Computed values

CdCu2SiS2Te2 in C2, monoclinic, Se-on-Te substitution, 1 in 8 by r2SCANh → calculated widest gap near the Fermi level 1.558 eV, calculated gap between filled and empty levels 1.558 eV
Zn5MgS5Se in P3m1, trigonal by PBEsol+D3(BJ) → calculated widest gap near the Fermi level 1.761 eV, calculated gap between filled and empty levels 1.761 eV
Zn3HgSSe3 in P1, triclinic, neutral S-on-Se antisite (next to 1 Hg and 3 Zn), 32-atom cell by HSE06 → calculated widest gap near the Fermi level 1.541 eV, calculated gap between filled and empty levels 1.541 eV
Mg4RbSb3 in P4/mmm, tetragonal, neutral Sb vacancy defect (4-fold site), 32-atom cell by HISS (remark: doubtful) → calculated widest gap near the Fermi level 0.878 eV, net spin moment of the cell 1 μB
RuLaBa2O6 in R-3, rhombohedral by HSE12s (remark: not the ground state) → calculated widest gap near the Fermi level 2.827 eV, calculated gap between filled and empty levels 2.827 eV, largest spin moment on one atom 2.004 μB; vs experimental value: RuLaBa2O6 (P-1): ordered moment 1.96 μB (powder, for Ru, neutron diffraction)
La4SSe5 in Immm, orthorhombic, neutral La vacancy defect (next to 6 Se), 30-atom cell by mBJ → calculated widest gap near the Fermi level 0.993 eV, calculated gap between filled and empty levels 0.000 eV
Pt5Ti5Ge2Si3 in Imm2, orthorhombic, Nb-on-Ti substitution (site 1 of 3), 1 in 10 by PBEsol → calculated widest gap near the Fermi level 0.899 eV, calculated gap between filled and empty levels 0.000 eV
RbSnCl3 (rubidium tin trichloride) in R-3, rhombohedral, Tl-on-Sn substitution, 12.5% Tl by r2SCAN+D3(BJ) → calculated widest gap near the Fermi level 3.646 eV, calculated gap between filled and empty levels 0.031 eV
rocksalt gallium nitride in Fm-3m, cubic, Ge-on-Ga substitution, 1 in 27 by HSE06 → calculated widest gap near the Fermi level 1.663 eV, calculated gap between filled and empty levels 0.000 eV; vs experimental value: undoped GaN (hexagonal): band gap 3.4 eV (298 K, direct, approximate)
Ga4In3Sb7 in P1, triclinic, neutral Ga vacancy defect (site 1 of 4), 28-atom cell by HSE06 → calculated widest gap near the Fermi level 0.261 eV, calculated gap between filled and empty levels 0.000 eV
AlFeNaH6 in P312, trigonal, neutral Na vacancy defect, 72-atom cell by B3PW91 → calculated widest gap near the Fermi level 2.452 eV, calculated gap between filled and empty levels 0.584 eV, net spin moment of the cell 1 μB, largest spin moment on one atom 0.189 μB
ZrTiSi2Se2 in P4mm, neutral Zr vacancy, 48-atom cell by CAM-B3LYP (remark: doubtful) → calculated widest gap near the Fermi level 1.321 eV, calculated gap between filled and empty levels 1.321 eV
Sr4N2BrI in R-3m, rhombohedral by HSE06 → calculated widest gap near the Fermi level 2.805 eV, calculated gap between filled and empty levels 2.805 eV
InSc3S6 in R3, rhombohedral, Sb-on-S substitution (site 2 of 2), 1 in 24 by DD-RSH-CAM → calculated widest gap near the Fermi level 1.472 eV, calculated gap between filled and empty levels 1.472 eV, net spin moment of the cell 1 μB, largest spin moment on one atom 0.473 μB
Pb7S6Te in R-3m, rhombohedral, Bi-on-Pb substitution (site 1 of 4), 14.3% Bi by HSE06 → calculated widest gap near the Fermi level 0.560 eV, calculated gap between filled and empty levels 0.000 eV
InSiTe3, Ga substituting for Si in a sheet, 1 in 6 by HSE06 → calculated widest gap near the Fermi level 1.276 eV, net spin moment of the cell 1 μB, largest spin moment on one atom 0.075 μB